brookite (titania), +2.25% shear strain between [010] and [001] by GFN1-xTB (tight binding) → calculated smallest direct gap 2.122 eV; vs measured: unstrained TiO2 (brookite, Pbca): band gap 3.14 eV
YCu3Al2 [Cmmm, #65] by r2SCAN → formation energy -0.45 eV/atom
Cs2TaOBr5 [I4mm, #107], at 3 GPa by PBEsol → volume 28.3 Å³/atom
carbon diselenide [P4_2/mnm, #136] by HSE06+D3 → mean electron effective mass 1.22 m_e
Rh2CuAl [P2/m] by OFR2 → formation energy -0.37 eV/atom
ScInS2 [P63/mmc], +1% biaxial strain in the (10-10) plane by PBEsol → hole mass (harmonic mean over directions) 0.261 m_e, energy relative to the unstrained cell 1.338 meV/atom, mean in-plane stress, positive in tension 1.158 GPa
K2BaCd2Te4 [C2/m] by HSE06 → mean distance from the Ba site to its 10 nearest neighbours 3.708 Å
Ge3SSe3Te2 [Cm] by r2SCAN+rVV10 (remark: doubtful: it includes the strain energy of another functional's geometry) → formation energy -0.08 eV/atom
delta-AuSn [P6_3/mmc, #194], +2% biaxial strain in the (0001) plane, other dimensions held by HSE06 → density of states within about 0.2 eV of the Fermi level 0.298 states/eV per atom, mean Fermi velocity 13.05 10⁵ m/s, energy relative to the unstrained cell 10.21 meV/atom, mean in-plane stress, positive in tension 3.423 GPa
CaAgSb [Pnma, #62], +1.5% biaxial strain in the (001) plane, other dimensions held by ωB97X → onset of strong absorption (10 per μm) 5.256 eV, reflectance at 589 nm 20.33 %, refractive index at 589 nm 2.643, extinction coefficient at 589 nm 0.000, refractive index at 193 nm 4.324, extinction coefficient at 193 nm 1.715
Rb2KRuF6 [Fm-3m] by PBEsol+DMFT → calculated band gap 2.05 eV
RbLiTiF6 [P312] by r2SCANh → calculated smallest direct gap 6.753 eV
Hf5Ge3 [P63/mcm], -1.5% biaxial strain in the (0001) plane by r2SCAN → volume 18.4 Å³/atom
tetragonal molybdenum monoboride by LDA → volume 10.0 Å³/atom; vs measured: volume 10.23 Å³/atom (diffraction)
NbW2Mo4 [C2/m, #12], +1.6% uniaxial strain along [001], other dimensions held by PBEsol (remark: doubtful) → energy relative to the unstrained cell 4.822 meV/atom
CuNiCl3I [P1, #1] by HSE06 (remark: not the ground state) → largest spin moment on one atom 1.652 μB